Simulation summary

Formula; Symmetry; System; Method; Remark; Result; experimental value
monoclinic KO3I; #11; -; HSE06@PBE; -; calculated energy gap 4.11 eV; KO3I (P1): optical gap 4.02 eV (single crystal, 298 K, optical absorption edge)
(11-20) hexagonal scandium indium tin carbide Sc4InSnC2 surface; #187; 6.6 Å slab; AM05; -; vacuum work function 2.37 eV; -
(0 1 0) orthorhombic silver indium telluride AgInTe2 surface; #33; 9.1 Å slab; N12-SX; -; calculated lowest direct band-gap energy E_dir 1.919 eV; bulk AgInTe2 (I-42d): smallest direct gap 1.12 eV (300 K, absorption)
monoclinic CdSbO2F; #11; two-dimensional crystal, thickness of 2 layers; r2SCAN+D3(BJ); -; cleavage energy Ecl 1.26 J m⁻²; -
Mg2Cd4Se3Te3; Cm; neutral Mg vacancy (next to 3 Se and 1 Te), 36-atom cell; HSE06; -; "calculated largest eigenvalue gap in the neighborhood of the Fermi level 1.694 eV; calculated energy gap between occupied and unoccupied states 0.000 eV"; -
rhombohedral bismuth iron oxide BiFeO3; #148; Zn at the Bi position (Zn_Bi), 1/8 substitution; PBEsol; doubtful; energy of substitution -0.99 eV; -
GaAl3PAs3; Amm2; -; M06-SX; -; "calculated largest eigenvalue gap in the neighborhood of the Fermi level 2.188 eV; calculated energy gap between occupied and unoccupied states 2.188 eV"; -
(1 1 0) orthorhombic intermetallic Zr2InAl surface; #47; 7.5 Å slab; AM05; -; vacuum work function 3.76 eV; -
orthorhombic barium silicide Ba2Si; #62; -; WC; doubtful: it includes the strain energy of another functional's geometry; formation energy -0.48 eV atom⁻¹; formation enthalpy -0.371 eV/atom (powder, Knudsen effusion vapour pressures)
(10-10) hexagonal titanium indium nitride Ti2InN surface; #194; 5.3 Å slab; r2SCAN; -; "⟨dNN⟩ 2.276 Å; film thickness (nucleus to nucleus) 7.461 Å; shortest interatomic distance d_min 2.025 Å"; -
C40 WSi2; -; La at the W position (La_W), 1/9 substitution; r2SCAN; -; "a 4.719 Å; c-axis length 6.634 Å; average of the 10 shortest interatomic distances from the doping site 2.790 Å; change in cell volume per atom 6.302 %"; -
Sc2IrAl; Fm-3m; Y substituting for Sc, 1 in 16; PBEsol; -; energy of substitution 0.60 eV; -
rhombohedral indium gallium aluminum oxide InGa2AlO6; #148; -; HSE06; -; calculated energy gap 4.44 eV; -
tetragonal intermetallic Ti6FeCo3Zn2; #107; -; PBEsol; -; cell volume per atom 13.3 Å³/atom; -
(11-20) trigonal zinc bismuth oxide ZnBi2O6 surface; #162; 8.2 Å slab; HSE06; -; calculated energy gap 2.24 eV; ZnBi2O6 (P42/mnm): band gap 1.8 eV (approximate, n-type conducting)
hexagonal intermetallic Mg2Ni3In3; #193; neutral Ni-on-Mg antisite defect (Ni_Mg), calculated in a cell of 32 atoms; r2SCAN; -; density of states within about 0.4 eV of the Fermi energy 0.495 states/eV per atom; -
monoclinic Pb7S3SeTe3; #8; neutral Pb vacancy defect (Vac_Pb) (site 6 of 7), calculated in a cell of 42 atoms; r2SCAN; -; "average outward displacement of the defect's nearest neighbors 0.182 Å; largest displacement magnitude among host-lattice atoms 0.206 Å"; -
tetragonal SrNiSiN; #129; -; SevenNet-0 (machine-learned potential); doubtful: it relaxed to a cell whose proportions differ from the given one's by over 8%; "single-crystal elastic constant C44 36.57 GPa; ν_VRH 0.348; longitudinal sound velocity vl (polycrystalline) 5.340 km/s; aggregate shear-wave velocity VS 2.581 km/s; Debye temperature ΘD from the average sound velocity 344.3 K"; -
monoclinic BaSbGaS4; #11; Ge at the Ga position (Ge_Ga), 1/4 substitution; HSE06; doubtful: it includes the strain energy of another functional's geometry; energy of substitution 2.31 eV; -
TiNiCuAl; F-43m; (110) surface, 8.3 Å film; PBEsol; -; vacuum work function 4.37 eV; -
(0 0 1) orthorhombic zirconium platinum germanide ZrPtGe surface; #62; 11.5 Å slab; MACE-MPA-0 (machine-learned potential); -; E_surf 1.84 J m⁻²; -
KB3H8; Cmcm; neutral K vacancy, 72-atom cell, from the pure elements; PBEsol+D3(BJ); doubtful: it includes the strain energy of another functional's geometry; defect formation energy 5.30 eV; -
(1 0 0) tetragonal strontium calcium titanium oxide SrCaTi2O6 surface; #121; 10.8 Å slab; PBEsol; -; E_surf 1.01 J m⁻²; -
BeOsSi; I4mm; -; r2SCAN; -; "a 2.990 Å; c-axis length 7.596 Å; ρ 11.11 g cm⁻³; ⟨dNN⟩ 2.455 Å; shortest interatomic distance d_min 2.453 Å"; -
triclinic calcium copper tungsten oxide CaCuW2O8; #2; P at the O position (P_O) (site 4 of 4), 1/32 substitution; HSE06; -; "calculated energy gap between occupied and unoccupied states 1.749 eV; net spin magnetisation per cell 3 μB; largest single-site spin moment (m_max) 0.773 μB"; -
GaAlSb2; I-42d; (110) surface, 17.4 Å film; PBEsol; -; E_vac − E_VBM 4.65 eV; -
CrRh2; Cmcm; (010) surface, 20.5 Å film; r2SCAN; -; "⟨dNN⟩ 2.597 Å; film thickness (nucleus to nucleus) 19.12 Å; shortest interatomic distance d_min 2.561 Å"; -
trigonal Cd3Zn5S4Te4; #156; -; r2SCAN; -; "a 4.172 Å; c-axis length 27.79 Å"; -
monoclinic CaC2-III; -; Si at the C position (Si_C) (4-fold site), 1/48 substitution; GAM; doubtful: it includes the strain energy of another functional's geometry; energy of substitution 2.51 eV; -
Al2S2Se; I41md; neutral Se vacancy, 40-atom cell, from the pure elements; HSE06; -; defect formation energy 3.21 eV; -
Al3PAsSb; C2221; (110) surface, 11.0 Å film; PBEsol; -; E_vac − E_VBM 4.74 eV; -
trigonal yttrium hafnium nitride Y2HfN3; #164; -; PBEsol; -; bulk modulus B0 206 GPa; -